Task: estimate the DFT (PBEsol) result for rock-salt yttrium monosulfide.
Answer: volume 20.3 Å³ per atom
In experiments on it, the volume is 20.65 Å³/atom (diffraction).

Task: estimate the PET-OMAD-S (machine-learned potential) result for VW2N3 (space group R32) (R32 order with 58% unlike pairs).
Answer: volume 9.6 Å³ per atom

Task: estimate the SCAN result for rock-salt hafnium mononitride (space group Fm-3m).
Answer: volume 11.3 Å³ per atom
When HfN (Fm-3m) is measured, the volume is 11.53 Å³/atom (diffraction).

Task: estimate the DFT (PBE) result for L12 Fe3Pt (space group Pm-3m).
Answer: volume 13.0 Å³ per atom
Experiment gives Fe3Pt (Pm-3m) a volume of 14.49 Å³/atom (diffraction).

Task: estimate the DFT (PBEsol) result for hexagonal lithium niobite (LiNbO2) (space group P6_3/mmc) (+0.5% (11-20) biaxial strain).
Answer: volume 9.5 Å³ per atom
Experiment gives unstrained LiNbO2 (P63/mmc) a volume of 9.66 Å³/atom (diffraction).

Q: What does MACE-MPA-0 (machine-learned potential) give for trigonal copper indium oxide (CuInO2) (space group P3m1) (-0.75% (0001) biaxial strain)?
A: The volume is 14.4 Å³ per atom.
In experiments on unstrained CuInO2 (R-3m), the volume is 13.60 Å³/atom (diffraction).

Task: estimate the MACE-MPA-0 (machine-learned potential) result for tetragonal HfTi2CN2 (space group I4/mmm).
Answer: volume 10.6 Å³ per atom

Task: estimate the PET-OMat-S (machine-learned potential) result for delafossite cuprous aluminate (space group R-3m) (+0.8% (0001) biaxial strain).
Answer: volume 10.3 Å³ per atom
In experiments on unstrained CuAlO2 (R-3m), the volume is 10.04 Å³/atom (diffraction).

Q: What does MACE-MPA-0 (machine-learned potential) give for cubic strontium chromium rhenium oxide (Sr2CrReO6) (space group Fm-3m)?
A: The volume is 12.4 Å³ per atom.

Task: estimate the DFT-LDA result for tetragonal SnHg2Se2Te (space group I4/mmm).
Answer: volume 24.8 Å³ per atom

Task: estimate the DFT (PBEsol) result for monoclinic ordered Hf0.25Zr0.75Se2 (space group C2/m).
Answer: volume 21.1 Å³ per atom

Q: What does AM05 give for cubic intermetallic Ag2CoSn (space group Fm-3m)?
A: The volume is 16.3 Å³ per atom.